## Ca2SnO4 (space group Pbam, no. 55)
GGA-PBEsol results
formation energy from the elements: -2.6 eV/atom

## W2MoTe2S2Se2, sheet
WC results
remark: doubtful: it includes the strain energy of another functional's geometry
formation energy from the elements: -0.6 eV/atom

## CdTiCl6 (space group C2, no. 5), sheet, 1 monolayer
PET-MAD-S 1.6+D3(BJ) (machine-learned potential) results
formation energy from the elements: -1.6 eV/atom

## MoPI (space group P63mc, no. 186)
DFT-LDA results
formation energy from the elements: -0.1 eV/atom

## TiNbRu2 (space group Fm-3m, no. 225)
GGA-PBEsol results
formation energy from the elements: -0.5 eV/atom

## Cs3RbH4 (space group Pm-3m, no. 221)
PBE+D3 results
formation energy from the elements: -0.2 eV/atom

## MgZn3F8 (space group Immm, no. 71)
SevenNet-l3i5+D3(BJ) (machine-learned potential) results
formation energy from the elements: -2.7 eV/atom

## MgZn2O3 (space group Cmc21)
GGA-PBE results
formation energy from the elements: -1.8 eV/atom

## SrPbNiWO6 (space group F-43m, no. 216)
GGA-PBEsol results
formation energy from the elements: -2.0 eV/atom

## Hf3AlC (space group Cmcm, no. 63)
PET-OMAD-S (machine-learned potential) results
formation energy from the elements: -0.6 eV/atom

## CdSnI3Br (space group Cm, no. 8), sheet, 1 monolayer
PET-OMat-S (machine-learned potential) results
remark: doubtful: it includes the strain energy of another functional's geometry
formation energy from the elements: -0.8 eV/atom

## zincblende GaAs
r2SCAN meta-GGA results
formation energy from the elements: -0.5 eV/atom
experiment: formation enthalpy -17 kcal/mol (298 K)

## C15 KBi2
vdW-DF-cx results
remark: doubtful: the k-mesh, or the interpolation on it, may be too coarse
formation energy from the elements: -0.4 eV/atom

## Ag2CO3 (space group P21/m)
GGA-PBEsol results
formation energy from the elements: -0.8 eV/atom
experiment: formation enthalpy -506 kJ/mol (monoclinic, 298 K)

## HfThSi2O8 (space group I-4m2, no. 119)
MACE-MPA-0 (machine-learned potential) results
formation energy from the elements: -3.4 eV/atom

## In3Ga3Se5Te (space group Cm, no. 8), sheet, 1 monolayer
MACE-MPA-0+D3(BJ) (machine-learned potential) results
formation energy from the elements: -0.4 eV/atom

## SrFePdGe2 (space group I-4m2, no. 119)
MACE-MPA-0 (machine-learned potential) results
formation energy from the elements: -0.5 eV/atom

## Ta2NbB2 (space group P4/mbm, no. 127)
DFT-LDA results
remark: doubtful: it includes the strain energy of another functional's geometry
formation energy from the elements: -0.7 eV/atom

## Au2AgSn (space group P-6m2, no. 187)
DFT-LDA results
formation energy from the elements: 0.0 eV/atom

## Na4SeS5 (space group Cm, no. 8)
DFT-LDA results
formation energy from the elements: -0.8 eV/atom

## TiNbCN (space group I-4m2, no. 119)
GGA-PBEsol results
formation energy from the elements: -1.2 eV/atom

## SrMgAlTaO6 (space group F-43m, no. 216)
r2SCAN meta-GGA results
remark: doubtful: it includes the strain energy of another functional's geometry
formation energy from the elements: -3.0 eV/atom

## alpha-ZnCl2
GGA-PBEsol results
formation energy from the elements: -1.2 eV/atom
experiment: formation enthalpy -415.3 kJ/mol (α, 298 K)

## SnPtS4 (space group Imma, no. 74)
SevenNet-0 (machine-learned potential) results
formation energy from the elements: -0.3 eV/atom

## Ta2Nb2AsP3 (space group Cm)
MS2 results
remark: doubtful: it includes the strain energy of another functional's geometry
formation energy from the elements: -0.9 eV/atom

## BaSi2 (space group P4332)
PET-MAD-S 1.6 (machine-learned potential) results
formation energy from the elements: -0.4 eV/atom
experiment: BaSi2 (Pnma): formation enthalpy -140 kJ/mol (powder, Knudsen effusion vapour pressures)

## GaSe (space group P63/mmc, no. 194)
DFT-LDA results
remark: doubtful: it includes the strain energy of another functional's geometry
formation energy from the elements: -0.3 eV/atom
experiment: GaSe (phase not stated): formation enthalpy -146.4 kJ/mol (298 K)

## HfSn2SSe5 (space group Cm, no. 8)
r2SCAN+D3(BJ) results
formation energy from the elements: -0.8 eV/atom

## In3P2As (space group I-4m2, no. 119)
GGA-PBEsol results
formation energy from the elements: -0.2 eV/atom

## HfZrTi2O8 (space group P2)
GGA-PBEsol results
formation energy from the elements: -3.4 eV/atom

## H4CdZnO4 (space group P2/m, no. 10), sheet, 1 monolayer
DFT-LDA results
remark: doubtful: it includes the strain energy of another functional's geometry
formation energy from the elements: -1.3 eV/atom

## ilmenite-type LiAsO3
GGA-PBEsol results
formation energy from the elements: -1.7 eV/atom